Simulation summary

W8Al3C (space group P422, #89) by MS-PBEl → formation energy per atom 0.3 eV atom⁻¹
NaAg3Cl3Br (space group P4/mmm, #123) by r²SCAN+D3(BJ)-ATM → formation energy per atom -1.0 eV atom⁻¹
Ge2AsPSe2 (space group P-1, #2) by r²SCAN+D3(BJ) → formation energy per atom -0.1 eV atom⁻¹
CdHgZn2S4 (space group P-42m, #111) by LDA → formation energy per atom -0.7 eV atom⁻¹
LaSiAl (space group P63/mmc, #194) by rVV10 → formation energy per atom -0.6 eV atom⁻¹
Cu3Ge (space group Pm-3m, #221) by LDA → formation energy per atom 0.0 eV atom⁻¹
SrNi2In2 (space group I4/mmm) by r²SCAN+rVV10 → formation energy per atom -0.2 eV atom⁻¹
In5AlAs3Bi3 (space group P3m1, #156) by r²SCAN → formation energy per atom -0.2 eV atom⁻¹
GdTmIn (space group P63/mmc, #194) by PET-OMat-S (machine-learned potential) → formation energy per atom -0.4 eV atom⁻¹
Cs2TeO4 (space group I4/mmm, #139) by RPA@r²SCAN → formation energy per atom -1.5 eV atom⁻¹
Zr3MoRu2 (space group P4/mmm) by LAK (remark: doubtful: it includes the strain energy of another functional's geometry) → formation energy per atom -0.5 eV atom⁻¹
Li2TiF6 (space group P-31m, #162) by MS2 → formation energy per atom -3.3 eV atom⁻¹
Hf2AlC MAX phase (space group P63/mmc, #194) by PBEsol → formation energy per atom -0.7 eV atom⁻¹
NaTaO3 (space group Cmmm, #65) by r²SCAN → formation energy per atom -2.8 eV atom⁻¹ [measured: NaTaO3 (orthorhombic perovskite, Pnma): formation enthalpy -1378 kJ/mol (powder, 298 K, oxide melt solution calorimetry with thermochemical cycle)]
Zn4AuCu (space group P4/mmm, #123) by PET-MAD-S 1.6 (machine-learned potential) → formation energy per atom -0.1 eV atom⁻¹
B6AsP3Sb2 (space group P1, #1) by PBEsol → formation energy per atom 0.0 eV atom⁻¹
NbFePtPd (space group I-4m2, #119) by PET-OMat-S (machine-learned potential) → formation energy per atom -0.3 eV atom⁻¹
Ta5Ru (space group C2/m, #12) by HSE06 → formation energy per atom -0.3 eV atom⁻¹
Ca2NbO3 (space group C2/m, #12) by PBEsol → formation energy per atom -2.5 eV atom⁻¹
TiAg2 (space group P6/mmm, #191) by RPA@r²SCAN → formation energy per atom 0.1 eV atom⁻¹
NbS2IBr (space group P-1, #2) by r²SCAN+D3(BJ)-ATM → formation energy per atom -1.1 eV atom⁻¹
BaPt2BAs (space group I4mm, #107) by optB86b-vdW → formation energy per atom -0.5 eV atom⁻¹
chalcopyrite AgAlS2 by PBEsol → formation energy per atom -0.8 eV atom⁻¹
Sc2InAl2N5 (space group I4mm) by PET-OMAD-S (machine-learned potential) → formation energy per atom -1.2 eV atom⁻¹
In2GaTeSe2 (space group P3m1) by rVV10 → formation energy per atom -0.4 eV atom⁻¹
K4SiGeP4 (space group I222, #23) by AM05 → formation energy per atom -0.4 eV atom⁻¹
Au2In3Sb (space group P-4m2, #115) by r²SCAN+SOC → formation energy per atom -0.2 eV atom⁻¹
NaMgAs (space group P-6m2, #187) by r²SCAN → formation energy per atom -0.6 eV atom⁻¹
Sc2Co (space group I4/mcm, #140) by BLYP → formation energy per atom -0.3 eV atom⁻¹ [measured: formation enthalpy -80.2 kJ/mol (give or take 0.02, by direct synthesis calorimetry)]
Ba4TlIn3Sb4 (space group Cm, #8) by LDA (remark: doubtful: it includes the strain energy of another functional's geometry) → formation energy per atom -0.7 eV atom⁻¹
K2SrCd2S4 (space group C2/m, #12) by LDA (remark: doubtful: it includes the strain energy of another functional's geometry) → formation energy per atom -1.2 eV atom⁻¹
Ag2NaLiZn2Se4 (space group C222, #21) by PET-OMat-S (machine-learned potential) → formation energy per atom -0.5 eV atom⁻¹